Simulation summary

PBEsol+D3(BJ)-ATM predicts that ordered Ge0.5Si0.5C (space group P-6m2) has an atomic volume of 14 Å³/atom.
DFT-PBEsol predicts that the Rb-Au-Cd compound RbAu4Cd6 (space group P-6m2) has an atomic volume of 22 Å³/atom.
WC predicts that the Y-Cd compound YCd3 (space group Fm-3m) has an atomic volume of 22 Å³/atom. In the lab, it shows a volume of 25.45 Å³/atom (diffraction).
PET-OMAD-S (machine-learned potential) predicts that HgCdSe2 (space group P3m1) has an atomic volume of 28 Å³/atom.
DFT (LDA) predicts that CdPbO2 (space group P4mm) has an atomic volume of 17 Å³/atom.
PET-OMat-S (machine-learned potential) gives TaWCr2P4 (tantalum tungsten chromium phosphide) (space group Amm2) an atomic volume of 14 Å³/atom.
DFT-r2SCAN predicts that TiVCo2Si2 (titanium vanadium cobalt silicide) (space group Pmn21) (+1.5% biaxial strain in the (001) plane) has an atomic volume of 12 Å³/atom.
SevenNet-0 (machine-learned potential) predicts that MoP2 (molybdenum phosphide) (space group C2/m) has an atomic volume of 15 Å³/atom.